LDA predicts that ordered MoS0.5Se1.5 (P3m1) (+1.2% uniaxial strain along [0001]) has a theoretical direct gap Eg,dir of 0.924 eV.

LDA gives BiSbTe4 (P-6m2) an electronic DOS in a window of about ±0.2 eV centered on the Fermi energy of 0.718 states/eV per atom.

SevenNet-l3i5 (machine-learned potential) predicts that the Fe-Ni compound Fe2Ni5 (C2/m) (remark: without LO-TO splitting) has an ω_max(Γ) of 267 cm^-1.

RPBE gives the strontium oxide SrO (P4/nmm) (remark: doubtful: it relaxed to a cell whose proportions differ from the given one's by over 8%) a theoretical direct gap Eg,dir of 2.087 eV. In experiments on SrO (Fm-3m), the smallest direct gap is 5.79 eV (at X, at an unstated temperature, by optical measurements, on a single crystal).

HSE06@PBE predicts that NaBS2 (P2_1/c) (+2.25% biaxial strain in the (001) plane) has a theoretical direct gap Eg,dir of 3.229 eV.

WC predicts that the tantalum vanadium oxide TaVO5 (I4mm) has a volume per atom of 17.0 Å³ per atom. When TaVO5 (Pnma) is measured, the volume is 16.19 Å³/atom (diffraction).

r²SCAN+D3(BJ) predicts that the magnesium tin oxide MgSn5O6 (Cm) has a volume per atom of 17.0 Å³ per atom.

PBEsol predicts that the cesium lutetium bromide Cs3LuBr6 (Fm-3m) (at 1.5 GPa) has a length of lattice vector a of 11.74 Å, a ρ of 4.327 g cm⁻³, a ⟨dNN⟩ of 3.022 Å and a mean distance between the lutetium site and the 6 closest atoms of 2.673 Å.

LDA predicts that tetragonal FeTe has a volume per atom of 20.7 Å³ per atom. Experimentally, FeTe (P63/mmc) has a volume of 17.67 Å³/atom (diffraction).

LDA gives the sodium lithium copper oxide NaLi2CuO2 (I4mm) (-1.5% biaxial strain in the (001) plane) a theoretical direct gap Eg,dir of 2.853 eV.

HSE06@PBE gives Al2AsP (P3m1) (+3% biaxial strain in the (10-10) plane, other dimensions held) a theoretical electronic band gap of 2.16 eV.

LDA predicts that the titanium tantalum niobium carbide TiTaNbC3 (I4mm) (+1.6% biaxial strain in the (001) plane) has an electronic DOS in a window of about ±0.2 eV centered on the Fermi energy of 0.329 states/eV per atom, a strain energy Es of 12.36 meV/atom and a mean in-plane stress σ∥ (positive = tensile) of 11.57 GPa.